Crystal & Symmetry & Case & Method & Remark & Result & expt. \\
\hline
HfZrSe4 & C2/m & sheet, 1 layer & PBE+D3(BJ) & - & calculated smallest valence-to-conduction band gap at the same k-point 0.416 eV & - \\
Y2CdS4 & I41/amd, tetragonal & Tl dopant on a Cd site (Tl_Cd), 1-in-4 replacement & MACE-MPA-0+D3(BJ) (machine-learned potential) & - & substitution energy E_sub 0.89 eV & - \\
MoSSe & P63mc, hexagonal & two-dimensional crystal, number of layers: 1 & DFT (PBE) & - & calculated smallest valence-to-conduction band gap at the same k-point 1.679 eV & - \\
ordered Ge0.0625Si0.9375 & Cm, monoclinic & - & DFT (PBEsol) & - & calculated HOMO-LUMO gap 0.106 eV & - \\
ordered Si0.5Ge0.5 (11-20) surface & P3m1, trigonal & H-terminated 5.9 Å slab & DFT (PBE) & - & electron affinity 3.28 eV & - \\
RhPtNiAl3 & C2 & Ag substituting for Ni, 1 in 4 & DFT (PBEsol) & - & electronic density of states near the Fermi level (within about 0.4 eV) 0.423 states/eV per atom & - \\
In2MoO6 & P42/mnm & (001) surface, 19.3 Å film & DFT (PBE) & - & VBM depth below vacuum 4.67 eV & - \\
half-Heusler yttrium platinum antimonide & - & - & hybrid DFT (HSE06) & - & calculated largest eigenvalue gap in the neighborhood of the Fermi level 0.659 eV; calculated HOMO-LUMO gap 0.659 eV & band gap 0.16 eV (high-temperature resistivity) \\
BiSbSe3 & R3m, rhombohedral & two-dimensional crystal, number of layers: 1 & DFT (LDA) & - & cleavage energy E_cl 0.29 J m-2 & - \\
Sb2SSeTe & P21/m, monoclinic & two-dimensional crystal, 2L & PBE+D3(BJ) & - & average nearest-neighbour interatomic distance 2.760 Å; thickness excluding van der Waals radii 17.07 Å; mean interlayer distance 9.739 Å & - \\
ordered Ge0.5Si0.5O2 & Cmmm, orthorhombic & - & DFT (r2SCAN) & - & isotropic shear modulus μ (Hill approximation) 183.4 GPa; Young's modulus (Voigt–Reuss–Hill average) 452.4 GPa; Voigt-Reuss-Hill Poisson ratio ν_VRH 0.234; longitudinal acoustic velocity (polycrystalline average) 9.946 km s⁻¹; S-wave velocity of the polycrystalline material 5.864 km s⁻¹; θ_D from elastic constants 946.1 K & - \\
LiFeP & P4/nmm, tetragonal & Pt dopant on a Fe site (Pt_Fe), 1-in-8 replacement & r2SCAN+rVV10 & - & electronic density of states near the Fermi level (within about 0.4 eV) 0.361 states/eV per atom & - \\
RuCuAl2 & P4/mmm, tetragonal & - & PET-OMat-S (machine-learned potential) & - & atomic volume 13.4 Å³/atom & - \\
AgCd & - & thin (11-20)-oriented layer, about 8 Å thick, with zinc in place of the outermost silver & revPBE & doubtful & electronic density of states near the Fermi level (within about 0.2 eV) 0.324 states/eV per atom & - \\
CuAg3Br4 & P-43m & - & PET-MAD-S 1.6 (machine-learned potential) & - & atomic volume 28.2 Å³/atom & - \\
reidite (zirconium(IV) silicate) & I41/a, tetragonal & - & SevenNet-l3i5 (machine-learned potential) & - & atomic volume 10.2 Å³/atom & volume 9.81 Å³/atom (diffraction) \\
ordered InP0.5Sb0.5 (11-20) surface & R3m, rhombohedral & 4.4-Å-thick slab & RPBE & - & VBM depth below vacuum 4.84 eV & - \\
Sn2PbSeTe2 (11-20) surface & P3m1, trigonal & 4.4-Å-thick slab & RPBE & - & VBM depth below vacuum 4.49 eV & - \\
Cr3B4 & Immm, orthorhombic & - & DFT (PBE) & - & lattice parameter a 2.918 Å; b 2.938 Å; cell parameter along the c axis 13.02 Å; volumetric mass density 5.928 g/cm^3; average nearest-neighbour interatomic distance 1.925 Å; minimum nearest-neighbour distance 1.730 Å & a = 2.949, b = 2.992 Å (powder, X-ray diffraction, on the paper's own axes), density 5.76 g/cm³ (orthorhombic) \\
ordered Hf0.5Ti0.5O2 (001) surface & P21, monoclinic & 10.2-Å-thick slab & SevenNet-l3i5+D3(BJ) (machine-learned potential) & - & surface energy per unit area 2.71 J m-2 & - \\
ordered PbS0.5Se0.5 (11-20) surface & R-3m, rhombohedral & 4.3-Å-thick slab & DFT (PBEsol) & - & calculated smallest valence-to-conduction band gap at the same k-point 1.879 eV & bulk PbS0.5Se0.5 (alloy, Fm-3m): band gap 0.33 eV (300 K) \\
aluminium antimonide (AlSb) & - & thin (110)-oriented layer, about 8 Å thick, with bismuth in place of the outermost antimony & DFT (PBEsol) & - & WF 4.51 eV & - \\
molybdenum mononitride (MoN) & P63/mmc, hexagonal & - & DFT (r2SCAN) & doubtful: it includes the strain energy of another functional's geometry & E_f -0.50 eV per atom & MoN (phase not stated): formation enthalpy -17 kcal/mol \\
ordered W0.5Mo0.5 & P4/mmm, tetragonal & - & WC & - & calculated E_g 0.00 eV & - \\
CdSnSeTe & R3m, rhombohedral & - & DFT (PBEsol) & - & E_f -0.35 eV per atom & - \\
BaSrAg4O4 & I-4m2, tetragonal & - & DFT (PBEsol) & - & volumetric mass density 6.904 g/cm^3; average nearest-neighbour interatomic distance 2.145 Å; lattice parameter a 5.719 Å; cell parameter along the c axis 10.60 Å; avg. distance from Ba to its 6 NNs 2.768 Å; avg. distance from Sr to its 6 NNs 2.709 Å & - \\
Al2Ru & Fm-3m, cubic & - & DFT (PBE) & - & calculated E_g 0.00 eV & Al2Ru (Fddd): band gap 0.3 eV (polycrystal, 95% dense, Arrhenius fit of resistivity above 500 K) \\
TlIn2SbS4 & I-42m, tetragonal & - & WC & doubtful: it includes the strain energy of another functional's geometry & Tl3SbS4–In3SbS4 mixing energy (I-43m endmembers as reference) 1.197 meV per atom & - \\
L12 Ni3Fe (111) surface & - & 4.0-Å-thick slab & DFT (PBEsol) & - & WF 5.12 eV & - \\
PVO4 & I-4 & (100) surface, 7.9 Å film & WC & - & VBM depth below vacuum 6.67 eV & - \\
Rb2CaH4 & I4/mmm & (001) surface, 7.3 Å film & DFT (PBEsol) & - & calculated E_g 2.95 eV & - \\
platinum dibismuthide (PtBi2) & I4/mmm, tetragonal & (100) face, 5.1-Å-thick slab & DFT (LDA) & doubtful: it includes the strain energy of another functional's geometry & surface energy per unit area 0.88 J m-2 & - \\